Simulation summary

compound; symmetry; case; theory; remark; result; expt.
AlNb3; Pm-3n; freestanding nanowire (growth direction [111], diameter 0.63 nm), wire stoichiometry Al4Nb12, 16 atoms in the 1D unit cell; PBEsol on rescaled r²SCAN geometries; "partly reconstructed from the ideal cut; functionals differ widely on its moments; its moments gain little, and may vanish with more k-points"; calculated band gap energy Eg 0.09 eV; undoped AlNb3 (Pm-3n): band gap 0 eV (a metal, no gap)
InP; F-43m; ordered substitutional alloy with Bi occupying 1/8 of the P sites, neutral In8P7Bi supercell, space group F-43m, (111)[11-2] shear, all other stress components relaxed; HSE06 on r²SCAN geometries; on a coarse k-mesh that may miss the band edges; HOMO–LUMO gap at the maximum r2SCAN stress (zero if the dopant introduces carriers) 0.14 eV; -
Ga2O3; C2/m; brittle cleavage on a (100) plane containing an interstitial hydrogen layer, β-gallia-type structure, axes b < c < a, β = 104°, 11.29 H per nm² or 2 per primitive cell of the plane, neutral cell, cut between atomic planes 1.83 Å apart, with O outermost on both sides, with H in the crystal before cleaving; r2SCAN; "the guests' form in the crystal is probably only metastable; on a k-mesh that may miss the band edges"; calculated energy gap Eg with any defect-induced states included 2.83 eV; -
AlN; P63mc; brittle cleavage along a (10-10) sheet of Se solutes occupying N lattice sites, wurtzite-type, 1 Se per 4 planar primitive cells (1.62 at./nm²), electrically neutral cell, fracture through the 1.79 Å gap between atomic planes, Al and N in the outermost layer of each face; r2SCAN; on a k-mesh that may miss the band edges; calculated bandgap after rigid cleavage with the two halves far apart 0.00 eV; -
LiO3Ta; R3c; LiNbO3 prototype, isotropic in-plane tensile strain in (0001), out-of-plane dimension relaxed; r2SCAN; "on a k-mesh that may miss the band edges; past the first instability in r2SCAN"; "calculated Eg at 8% in-plane biaxial strain 3.92 eV; calculated Eg at 10% in-plane biaxial strain 3.79 eV"; -
F2Sr; Fm-3m; mode I cleavage on (211), fluorite phase, cleavage across a 1.18 Å interlayer gap, exposing strontium and fluorine on each face; r2SCAN; on a k-mesh that may miss the band edges; "calculated band gap at a rigid opening of 0.15 Å 7.52 eV; calculated band gap at a rigid opening of 0.3 Å 7.33 eV; calculated band gap at a rigid opening of 0.45 Å 7.10 eV; calculated band gap at a rigid opening of 0.6 Å 6.87 eV; calculated band gap at a rigid opening of 0.68 Å 6.74 eV; calculated band gap at a rigid opening of 0.8 Å 6.55 eV"; -
InN; P63mc; WZ, [10-10] tension, other σij = 0; r2SCAN; on a coarse k-mesh that may miss the band edges; Eg at σ_max(r2SCAN) 0.10 eV; -
SZn; P63mc; wurtzite-type, sheared along [1-100] on (0001) with the remaining stresses relaxed to zero; r2SCAN; on a k-mesh that may miss the band edges; "calculated Eg at 0% strain in shear 2.76 eV; calculated Eg at 1.4% strain in shear 2.75 eV; calculated Eg at 3.5% strain in shear 2.71 eV; calculated Eg at 7% strain in shear 2.62 eV; calculated Eg at 10.5% strain in shear 2.52 eV; calculated Eg at 14% strain in shear 2.43 eV"; -
HfS2; P-3m1; 1T polytype, in tension along [2-1-10], other stresses relaxed; r²SCAN+rVV10; on a k-mesh that may miss the band edges; "calculated E_gap (tensile strain = 0%) 1.32 eV; calculated E_gap (tensile strain = 1%) 1.33 eV; calculated E_gap (tensile strain = 2.5%) 1.34 eV; calculated E_gap (tensile strain = 5%) 1.34 eV; calculated E_gap (tensile strain = 7.5%) 1.32 eV; calculated E_gap (tensile strain = 10%) 1.25 eV"; -
Mo3Si; Pm-3n; free-standing 0.59 nm diameter [111] nanowire, 16 atoms per repeat, as Mo12Si4; r2SCAN; "magnetic here, unlike the bulk, perhaps spuriously; functionals differ widely on its moments"; calculated band gap energy Eg 0.24 eV; undoped Mo3Si (Pm-3n): band gap 0 eV (a metal, no gap)
CdTe; F-43m; compressive loading in the [110] direction, uniaxial stress state; HSE06 on r²SCAN geometries; "past the first instability in r2SCAN; on a coarse k-mesh that may miss the band edges"; Eg at σ_max(r2SCAN) 0.14 eV; -
GaN; P63mc; ordered alloy with Sc on 1 of 6 Ga sites, wurtzite structure, neutral Ga5ScN6 cell of symmetry P31m, in shear on (10-10) along [-12-10], other stresses relaxed; r2SCAN; on a k-mesh that may miss the band edges; "calculated E_LUMO − E_HOMO (shear strain = 0%, zero if carrier-doped by the guest) 2.73 eV; calculated E_LUMO − E_HOMO (shear strain = 1.4%, zero if carrier-doped by the guest) 2.73 eV; calculated E_LUMO − E_HOMO (shear strain = 3.5%, zero if carrier-doped by the guest) 2.70 eV; calculated E_LUMO − E_HOMO (shear strain = 7%, zero if carrier-doped by the guest) 2.56 eV; calculated E_LUMO − E_HOMO (shear strain = 10.5%, zero if carrier-doped by the guest) 2.42 eV; calculated E_LUMO − E_HOMO (shear strain = 14%, zero if carrier-doped by the guest) 2.28 eV"; -
Ge3N4; P63/m; β-Si3N4 type, [0001] tension, other stress components relaxed; r2SCAN; on a k-mesh that may miss the band edges; "calculated E_gap (tensile strain = 0%) 2.56 eV; calculated E_gap (tensile strain = 1%) 2.52 eV; calculated E_gap (tensile strain = 2.5%) 2.39 eV; calculated E_gap (tensile strain = 5%) 2.09 eV; calculated E_gap (tensile strain = 7.5%) 1.77 eV; calculated E_gap (tensile strain = 10%) 1.45 eV"; -
BN; P63mc; wurtzite-type, sheared along [1-100] on (0001) with the remaining stresses relaxed to zero; HSE06 on r²SCAN geometries; "past the first instability in r2SCAN; on a coarse k-mesh that may miss the band edges"; Eg at σ_max(r2SCAN) 4.04 eV; -
OZn; P63mc; WZ, [2-1-13] tension, other σij = 0; HSE06 on r²SCAN geometries; on a coarse k-mesh that may miss the band edges; Eg at σ_max(r2SCAN) 1.98 eV; -
BAs; F-43m; in compression along [100], other stresses relaxed; HSE06 on r²SCAN geometries; on a coarse k-mesh that may miss the band edges; Eg at σ_max(r2SCAN) 0.00 eV; -
O2Ti; P42/mnm; rutile-type, [100] uniaxial tension, all other stress components relaxed; r2SCAN; on a k-mesh that may miss the band edges; "calculated E_gap (tensile strain = 0%) 2.21 eV; calculated E_gap (tensile strain = 1%) 2.22 eV"; -